Calculated properties

When Mn₃NpO₆F₂ (C2/m, monoclinic) is calculated with HSE, the calculated minimum direct energy gap is 1.96 eV.
We ran r2SCAN+rVV10 on K₂PtI₆ (P4/mnc, tetragonal) and found that its volume per atom is 37.0 Å3/atom. Experiment gives it a volume of 37.90 Å³/atom (diffraction).
When Sr₂UNpN₆ (C2/m, monoclinic) is calculated with r²SCAN, the reflectivity for light of wavelength 450 nm is 30 %, the reflectivity for light of wavelength 550 nm is 36 %, the reflectivity for light of wavelength 633 nm is 36 % and the reflectivity for light of wavelength 650 nm is 35 %.
We ran r²SCAN on MoNiSi (P2₁/m, monoclinic) and found that its mean Bader charge on molybdenum atoms is 0.56 e, its mean Bader charge on nickel atoms is -0.46 e and its mean Bader charge on silicon atoms is -0.11 e.
When ordered Ta₀.₅Nb₀.₅C (R3̄m, rhombohedral) is calculated with r²SCAN, the ρλ product along the least favorable axis is 9.01 ×10⁻¹⁶ Ω m².
When TlTmSe₂ (R3̄m, rhombohedral) is calculated with r2SCAN+rVV10, the electron effective mass in the ab plane is 1.1 m₀ and the me* along c is 0.62 m₀.
We ran r2SCAN+U on Fr₃CrF₆ (Fm3̄m, cubic) and found that its net magnetization is 0.30 Bohr magnetons per atom.
When CaCu₄Si₂ (I4/mcm, tetragonal) is calculated with r²SCAN, the density of states at the Fermi level is 0.26 per eV per atom.